formula, symmetry, functional, V/N [Å^3/atom], observed
strontium palladium gallium oxide (Sr3PdGa10O20), "C2/m, monoclinic", r²SCAN, 12.9, -
Ru2WGa, Fm-3m, r²SCAN, 14.2, -
Na, P63/mmc, r²SCAN, 37.7, "volume 37.81 Å³/atom (5 K, diffraction)"
cesium sodium zirconium iodide (Cs2NaZrI6), "C2/m, monoclinic", r²SCAN+rVV10, 42.5, -
Y6MgRh2 intermetallic, "Immm, orthorhombic", r²SCAN, 26.5, -
YHfPd2 intermetallic, "P4/mmm, tetragonal", r²SCAN, 19.9, -
barium gallium germanide (Ba3Ga2Ge2), "Immm, orthorhombic", r²SCAN, 31.2, -
lanthanum nickel palladium phosphide (La2NiPdP2), "P-6m2, hexagonal", r²SCAN, 20.2, -
Pd7In intermetallic, "Fm-3m, cubic", r²SCAN, 15.4, -
samarium rhodium germanide (Sm2Rh3Ge), "R-3m, rhombohedral", r²SCAN, 18.1, -
Ta2MnPt9 intermetallic, "P4/mmm, tetragonal", r²SCAN, 15.5, -
thallium silver iridium fluoride (TlAgIrF6), "C2, monoclinic", r²SCAN, 18.6, -
lead indium plutonium bromide (PbInPuBr6), "P-31c, trigonal", r²SCAN+rVV10, 37.4, -
cesium erbium cadmium selenide (CsErCdSe3), "Cmcm, orthorhombic", r²SCAN+rVV10, 30.6, -
LaPdAgSn2 intermetallic, "I-4m2, tetragonal", r²SCAN, 23.8, -
YNb2Fe2 intermetallic, "I4/mmm, tetragonal", r²SCAN, 18.1, -
SrLa2GeN4, "Cmcm, orthorhombic", r²SCAN, 17.2, -
beta-LaNi5H7, -, r²SCAN, 8.2, -
strontium iridium fluoride (SrIrF6), "Fm-3m, cubic", r²SCAN, 20.4, -
Ag2F3, C2/c, r²SCAN, 14.6, -
barium gallium nitride (Ba6Ga5N), "R-3c, rhombohedral", r²SCAN, 31.5, -
strontium neptunium oxide (SrNpO3), "Imma, orthorhombic", r²SCAN+U, 16.1, -
Sc2ZrGa intermetallic, "P4/mmm, tetragonal", r²SCAN, 21.3, -
C7H19CoN12, "P-1, triclinic", r²SCAN+rVV10, 8.4, -
TiRh8 intermetallic, "I4/mmm, tetragonal", r²SCAN, 13.9, -
Y2AgGa8 intermetallic, "P4/mmm, tetragonal", r²SCAN, 19.2, -
Nb6ZnIn intermetallic, "Cmmm, orthorhombic", r²SCAN, 17.9, -
OsSbSe, P21/c, r²SCAN, 20.2, -
silver titanium tin sulfide (AgTiSnS4), "Imma, orthorhombic", r²SCAN, 21.3, -
sodium thallium tantalum selenide (Na3Tl2TaSe6), "C2/m, monoclinic", r²SCAN+rVV10, 24.6, -
Hf2ZrPd2Cu2As4, "Pm, monoclinic", r²SCAN, 17.5, -
silver scandium plutonium sulfide (Ag2Sc2PuS6), "C2/m, monoclinic", r²SCAN, 22.1, -